Compound  Space group  Case  Functional  Remark  Calculated E_gap [eV]  lab value
BaNb3O9Sr2  P4/mmm  (001) in-plane biaxial strain of -0.75%  PBEsol  -  0.00  -
A15 trichromium silicide  -  ε_biax = +2% in the (110) plane, all other strains zero  PBEsol  -  0.00  unstrained Cr3Si (A15, Pm-3n): band gap 0 eV (metallic, no gap)
lanthanum tantalate  P2/c  -  GW (G0W0 from PBE)  -  5.71  -
Co2Ni  Cm  +2% uniaxial strain parallel to [001]  PBEsol  -  0.00  -
rock-salt sodium fluoride  -  ε_biax = +2% in the (111) plane, all other strains zero  GW (G0W0 from PBE)  -  10.16  unstrained NaF (Fm-3m): band gap 11.5 eV
ordered Si0.5Ge0.5  R-3m  -  GLLB-SC  -  0.72  Si0.5Ge0.5 (alloy, amorphous): optical gap 1.45 eV (film, hydrogenated a-Si,Ge:H, about 50 at.% Ge, glow discharge, Tauc plot)
silica  Cmce  -  HSE06@PBE  -  7.20  SiO2 (phase not stated): band gap 9.0 eV (300 K)
tungsten disulfide  -  atomically thin sheet, uniaxial strain of -1.5% in the sheet plane, transverse to the shortest primitive vector  GFN1-xTB (tight binding)  -  0.00  -
LiZr  Pm-3m  -  PBEsol  -  0.00  -
VGa3  Pm-3n  at 10 GPa  PBEsol  not the ground state  0.00  -
thallium indium disulfide  R-3m  -  PBE  -  0.67  TlInS2 (layered, C2/c): band gap 2.28 eV (fundamental absorption edge)
GeO8SiSn2  P1  ε_biax = +1.6% in the (010) plane, all other strains zero  r²SCAN  -  3.21  -